First-principles data

Compound, Symmetry, Case, Method, Remark, Result, observed
C2 N3 Ti8, C2/m, -, GGA-PBEsol, -, formation energy -1.34 eV per atom, -
tetragonal MgH2, -, -, AM05, -, theoretical smallest direct gap 4.444 eV, -
Cd1 Hg2 S2 Se1, R3m, "(0001) biaxial strain, ε = -2.25%", r²SCAN, -, lattice constant a 4.153 Å; lattice constant c 31.83 Å; density 6.880 g/cm³; mean distance to the nearest neighbour 2.558 Å; shortest distance from S to its first shell of neighbours 2.535 Å; longest distance from S to its first shell of neighbours 2.567 Å, -
Ag3 Pt4, I4/mmm, -, SevenNet-l3i5 (machine-learned potential), without LO-TO splitting, highest zone-center phonon frequency 158 cm⁻¹, -
C6 F4 I2, P2_1/c, -, rVV10, -, theoretical band gap 2.58 eV, -
Bi2 O8 P1 Ta1, P2/c, -, GGA-PBEsol, -, formation energy -2.08 eV per atom, -
CoNiAg, P3m1, -, PBEsol+DMFT, -, theoretical band gap 0.00 eV, -
SrAuBi, P63/mmc, -, r²SCAN, -, volume 30.1 Å³ per atom, volume 28.80 Å³/atom (diffraction)
Mo1 Ta3 W2, Cmmm, -, PET-OMat-S (machine-learned potential), -, formation energy -0.12 eV per atom, -
Al1 Cu1 Zr4, P4/mmm, -, AM05, doubtful: it includes the strain energy of another functional's geometry, formation energy -0.19 eV per atom, -
zinc-blende InP, F-43m, +6.75% shear strain between [001] and [110], r²SCAN, -, hole mass (harmonic mean over directions) 0.173 m_e; energy relative to the unstrained cell 16.98 meV/atom; shear stress 3.132 GPa, "unstrained InP (F-43m): hole mass 0.6 m_e (298 K, density-of-states)"
wurtzite InSb, -, uniaxial [0001] strain of -2.4%, GGA-PBEsol, -, volume 34.2 Å³ per atom, unstrained InSb (F-43m): volume 34.12 Å³/atom (diffraction)
Ge4 Nb1 Ru5, P4/mmm, constrained to the NbRu5Si4 lattice, GGA-PBEsol, -, density of states within about 0.2 eV of the Fermi level 0.383 states/eV per atom, -
C1 O2, R-3m, -, rVV10, -, elastic constant C13 1.87 GPa; elastic constant C33 33.12 GPa; elastic constant C44 3.93 GPa; Poisson's ratio (Hill average) 0.278, C1 O2 (Pa-3): Poisson's ratio 0.26 (80 K)
Co3 Pd2, P-3m1, -, BEEF-vdW, -, net magnetic moment 1.08 μB per atom, -
Cd1 Pb4 S5, I4/mmm, uniaxial [100] strain of +2%, HSE06, -, lattice constant c 29.31 Å; density 7.051 g/cm³; mean distance to the nearest neighbour 2.717 Å; shortest distance from S to its first shell of neighbours 2.590 Å; longest distance from S to its first shell of neighbours 3.297 Å; mean transverse strain -0.559 %, -
Co1 Ni3 S2 Se2, Cmm2, -, r²SCAN, -, density of states within about 0.2 eV of the Fermi level 0.607 states/eV per atom; spin polarisation near the Fermi level 47.21 %; largest spin moment on one atom 1.547 μB, -
ordered In0.2Ga0.8As0.6P0.4, R3m, -, LDA, doubtful: it includes the strain energy of another functional's geometry, formation energy -0.30 eV per atom, -
YbIn2O4, C2/m, +3% shear strain between [0001] and [1-100], GGA-PBEsol, doubtful: it relaxed to a cell whose proportions differ from the given one's by over 8%; 4f levels left out, hole mass (harmonic mean over directions) 1.585 m_e; energy relative to the unstrained cell 1.326 meV/atom; shear stress 0.984 GPa, -
moganite (SiO2), -, uniaxial [100] strain of -1.5%, BKS (force field), -, volume 12.0 Å³ per atom, "unstrained SiO2 (C2/c): volume 12.67 Å³/atom (298 K, diffraction)"
Ba2 In1 Zn2, C2/c, -, HSE06, -, volume 31.9 Å³ per atom, -
Rh2 Ta1 V5, P-4m2, "(001) biaxial strain, ε = +2%", SCAN, "doubtful: the average over energy may be far from the value at the Fermi level itself, and can even change the other way", density of states within about 0.2 eV of the Fermi level 0.667 states/eV per atom, -
WCr4Mo2, R-3m, -, r²SCAN, -, volume 13.3 Å³ per atom, -
Hf1 Ta1 Te6 Zr1, R3, -, HSE12s, -, theoretical band gap 0.00 eV, -
fcc Ir, Fm-3m, -, PET-OMat-S (machine-learned potential), -, longitudinal speed of sound in a polycrystal 5.311 km/s; transverse speed of sound in a polycrystal 3.122 km/s; elastic Debye temperature 422.3 K, "longitudinal speed of sound 5285 m/s (polycrystal, 293 K), transverse speed of sound 3.145 km/s (298 K, quasi-isotropic), Debye temperature 420 K (low-temperature value)"
C2 Hf2 Ti1 W3, P3m1, "(0001) biaxial strain, ε = +1.5%", vdW-DF-cx, -, density of states within about 0.2 eV of the Fermi level 0.977 states/eV per atom, -
Au1 Ca1 Sb1, P6_3mc, "(10-10) biaxial strain, ε = +1.6%", r2SCAN-L, -, "energy relative to the unstrained cell 2.350 meV/atom; mean in-plane stress, positive in tension 1.127 GPa", -
Sc2 Se2 Te1, R3m, -, optPBE-vdW, -, formation energy -1.54 eV per atom, -
MgLaIrGe2, F222, F222 order, HSE06, doubtful: it includes the strain energy of another functional's geometry, formation energy -0.73 eV per atom, -
Be1 Cd3 S10 Zn6, Pm, -, r²SCAN, -, formation energy -0.91 eV per atom, -
Cd1 Ge1 Li2 Te4, I-42m, -, LDA, -, hole mass (harmonic mean over directions) 0.285 m_e, -
Ca1 Cu4 Y1, F-43m, -, PET-MAD-S 1.6 (machine-learned potential), -, lowest optical phonon at the zone centre (negative if imaginary) 66.05 cm⁻¹, -